DFT results

| Crystal | Space group | Case | experiment | Method | Result |
|---|---|---|---|---|---|
| yttrium disilicate (Y₂Si₂O₇) | P2/c, No. 13 | - | Y2Si2O7 (C2/m): volume = 12.91 Å³/atom (100 K, diffraction) | r2SCAN+rVV10 | volume 12 Å³/atom |
| Li4Sc3Zr7Ir8Cu3Sn6Sb4 | Pm | (012) surface | - | r²SCAN | surface energy per unit area 1.7 J/m^2 |
| AlBiO₃ | Pmc2₁, No. 26 | - | - | HSE06 | calculated band-gap energy 3.1 eV |
| Ti2MnCu2Cd2 | I4/mmm | - | - | r²SCAN | B0 118 GPa |
| germanium monosulfide (GeS) | P4₂/n, No. 86 | - | - | r2SCAN+rVV10 | total magnetic moment per atom 0.0 μ_B/atom |
| Ba2TaP3 | Pnma | - | - | r²SCAN | ρ_calc 5.08 g/cc; cohesive energy (E_coh) 4.84 eV per atom |
| BiHf₂LuPt₃Sn₂ | Imm2, No. 44 | - | - | HSE06 | K_HSE06 133 GPa; shear modulus (HSE06) 67 GPa; E (HSE06) 172 GPa |
| Se₄SnTe₈Zn₁₁ | P1, No. 1 | - | - | r²SCAN | ΔEf -0.6 eV per atom |
| Ag₄O₁₂Sn₃Zn₄ | R3m, No. 160 | - | - | HSE06 | calculated band-gap energy 1.0 eV |
| β-Mn-type Al₂CMo₃ | - | - | - | PBEsol | volume 13 Å³/atom |
| Fe₂NiRu | Fm-3m, No. 225 | - | - | r²SCAN | ρ_calc 9.18 g/cc; decomposition energy (negative if stable) 71 meV per atom; cohesive energy (E_coh) 5.05 eV per atom; DOS(EF) 0.51 per eV per atom |
| GeTe₄Zn₂ | P-3m1, No. 164 | (11-22) slab | - | r2SCAN+rVV10 | work function Φ 5.0 eV |
| cadmium hydroxychloride (Cd(OH)Cl) | P6₃mc, No. 186 | - | - | HSE06+D3 | calculated band-gap energy 4.1 eV |
| As₃₄MgSi₃₀ | C2/m, No. 12 | - | - | r2SCAN+rVV10 | total magnetic moment per atom 0.0 μ_B/atom |
| GaHf₄InN₂ | Pmmn, No. 59 | (111) slab | - | r²SCAN | work function Φ 3.9 eV |
| Fe₄GaMn | P-1, No. 2 | (021) slab | - | r²SCAN | work function Φ 4.6 eV |
| BaNb2O6 | Fddd | - | - | HSE06 | ΔEf -2.9 eV per atom |
| Cu₂GeHgS₂Te₂ | Fmm2, No. 42 | - | - | HSE06 | calculated smallest direct band-gap energy Eg,dir 0.55 eV; calculated E_gap with SO coupling 0.37 eV |
| AlGaHgLi₂S₅ | C2, No. 5 | (001) slab | - | r²SCAN | surface energy per unit area 0.5 J/m^2 |
| La2Ce2TiN5 | Immm | - | - | PBEsol | ρ_calc 7.20 g/cc; decomposition energy (negative if stable) 108 meV per atom; DOS(EF) 0.60 per eV per atom |
| CMo₃Pt₃ | C2/m, No. 12 | - | - | r²SCAN | B0 282 GPa |
| Ac4FeAl3O12 | R-3m | - | - | r2SCAN+U | maximum local moment m_max 3.92 μ_B; μ_0M_s 0.00 T; E(lowest non-FM order) − E(FM) -170 meV per magnetic atom |
| V3WRe5Al | I4/mmm | - | - | r²SCAN | ρ_calc 15.17 g/cc; decomposition energy (negative if stable) 9 meV per atom; cohesive energy (E_coh) 6.68 eV per atom; DOS(EF) 0.40 per eV per atom |
| As₆GeOsRe₂ | I4/mmm, No. 139 | (112) slab | - | r2SCAN+rVV10 | surface energy per unit area 1.0 J/m^2 |
| CuYZn | Pnma, No. 62 | - | - | r²SCAN | total magnetic moment per atom 0.0 μ_B/atom |
| Ca₃O₁₆Sc₈Th | Pm, No. 6 | (10-1) slab | - | r²SCAN | surface energy per unit area 1.3 J/m^2 |
| calcium manganite (CaMnO₃) | Pnma, No. 62 | (001) slab | - | r²SCAN | surface energy per unit area 1.4 J/m^2 |
| CaTe | P63/mmc | - | - | r2SCAN+rVV10 | shear elastic modulus 27 GPa; elastic modulus (E) 66 GPa |
| Br₄₈Cu₇MoNaTl₂₃ | P-1, No. 2 | - | - | r2SCAN+U+rVV10 | shear elastic modulus 7 GPa; elastic modulus (E) 20 GPa |
| CsPd₆Te₂ | P4/mmm, No. 123 | - | - | r2SCAN+rVV10 | volume 22 Å³/atom |
| PdTe₁₅Zn₁₅ | Pmm2, No. 25 | - | - | r²SCAN | ΔEf -0.5 eV per atom |
| HOTm | Pnma, No. 62 | - | - | rev-vdW-DF2 | ΔEf -2.4 eV per atom |